| Crystal | Space group | System | Method | Cell volume per atom [Å^3/atom] | measured |
|---|---|---|---|---|---|
| tetragonal Ti$_3$Ru$_2$Zn | P4/mmm | - | hybrid DFT (HSE06) | 14.6 | - |
| Ta2O5 | Pmmn | -1.5% uniaxial strain along [010] | PET-OMAD-S (machine-learned potential) | 13.7 | unstrained Ta2O5 (Pmmm): volume 12.73 Å³/atom (diffraction) |